Task: estimate the DFT-PBEsol result for substitutional Cd in hcp Au [No. 194] (1 of 36 replaced).
Answer: cell length a 2.880 Å, lattice constant c 4.829 Å, ⟨d⟩ from the doped site to its 12 NNs 2.902 Å and change in cell volume per atom 0.153 %

Task: estimate the DFT-PBE result for Zn-site Cu in ordered Mg₀.₅Cd₀.₂₅Zn₀.₂₅O [No. 99] (1 of 4 replaced).
Answer: cell length a 3.107 Å, lattice constant c 9.266 Å, ⟨d⟩ from the doped site to its 5 NNs 2.174 Å and change in cell volume per atom 1.343 %

Task: estimate the DFT-PBEsol result for Sc-site Ti in Sc₂O₂S [No. 194] (1 of 12 replaced).
Answer: cell length a 3.501 Å, lattice constant c 12.41 Å, ⟨d⟩ from the doped site to its 4 NNs 2.046 Å and change in cell volume per atom -0.843 %

Task: estimate the DFT-PBE result for Mg-site Zn (site 2 of 2) in Mg₃FeB₈ [No. 65] (1 of 6 replaced).
Answer: cell length a 6.746 Å, unit cell dimension b 10.51 Å, lattice constant c 3.023 Å, ⟨d⟩ from the doped site to its 12 NNs 2.443 Å and change in cell volume per atom -0.066 %

Task: estimate the DFT-PBEsol result for ordered Mg₀.₂₅Cd₀.₂₅Zn₀.₅O [No. 6].
Answer: cell length a 5.674 Å, unit cell dimension b 3.318 Å and lattice constant c 5.725 Å

Task: estimate the DFT-PBEsol result for Hf-site Si (site 2 of 2) in ordered Hf₀.₇₅Zr₀.₂₅O₂ [No. 121] (with 16.7% silicon).
Answer: cell length a 4.994 Å, lattice constant c 10.37 Å, ⟨d⟩ from the doped site to its 4 NNs 1.689 Å and change in cell volume per atom -0.824 %

Task: estimate the DFT-PBE result for NbRu2Al [P4/mmm].
Answer: cell length a 3.113 Å, lattice constant c 6.104 Å, density 9.039 g/cm^3, avg. NN distance rNN 2.669 Å and shortest interatomic distance 2.659 Å

Q: What does DFT-PBEsol give for beta-cristobalite SiO₂ [No. 227]?
A: The cell length a is 7.436 Å, the density is 1.941 g/cm^3, the avg. NN distance rNN is 1.610 Å and the average bond length from Si to its 4 closest atoms is 1.610 Å.
Experimentally, it has a = 7.12 Å (high cristobalite, high-temperature form) and a density of 2.19 g/cm³ (β-cristobalite).

Q: What does DFT-PBE give for kieserite-type MgH₂SeO₅?
A: The cell length a is 6.994 Å, the unit cell dimension b is 8.297 Å and the lattice constant c is 7.755 Å.

Task: estimate the DFT-PBE result for RuRhAgAl [No. 216].
Answer: cell length a 6.183 Å

Q: What does DFT-PBE give for TaTe₄ [No. 124]?
A: The cell length a is 6.614 Å, the lattice constant c is 6.911 Å, the density is 7.595 g/cm^3, the avg. NN distance rNN is 2.894 Å and the shortest interatomic distance is 2.894 Å.
In experiments on it, a = 6.51, c = 6.81 Å (powder X-ray diffraction).

Task: estimate the DFT-PBEsol result for TiRu₂NbO₈ [No. 35].
Answer: cell length a 6.655 Å, unit cell dimension b 6.714 Å and lattice constant c 5.712 Å

Q: What does DFT-PBE give for ordered W₀.₅Mo₀.₅N [No. 194]?
A: The cell length a is 2.866 Å and the lattice constant c is 11.49 Å.

Q: What does DFT-PBE give for Cu-site Pb (site 1 of 2) in ordered CuIn₀.₅Ga₀.₅S₂ [No. 82] (1 of 8 replaced)?
A: The cell length a is 5.602 Å, the lattice constant c is 11.11 Å, the ⟨d⟩ from the doped site to its 4 NNs is 2.788 Å and the change in cell volume per atom is 5.602 %.

Task: estimate the DFT-PBE result for S-site Cl in RbLuOS [No. 160] (1 of 7 replaced).
Answer: cell length a 3.679 Å, lattice constant c 21.92 Å, ⟨d⟩ from the doped site to its 3 NNs 2.799 Å and change in cell volume per atom 1.261 %

Q: What does DFT-PBE give for Mg₃SeTe₂ [No. 186]?
A: The cell length a is 4.489 Å and the lattice constant c is 21.87 Å.